Task: estimate the SevenNet-l3i5 (machine-learned potential) result for Ba4ZrO6 [No. 167].
Answer: volume 19.1 Å³/atom

Experimentally, unstrained Pb2O3 (P21/c) has a volume of 15.28 Å³/atom (diffraction).
Q: What does DFT-PBEsol give for Pb2O3 (lead sesquioxide) [No. 63] (uniaxially strained by +1% along [100])?
A: The volume is 15.2 Å³/atom.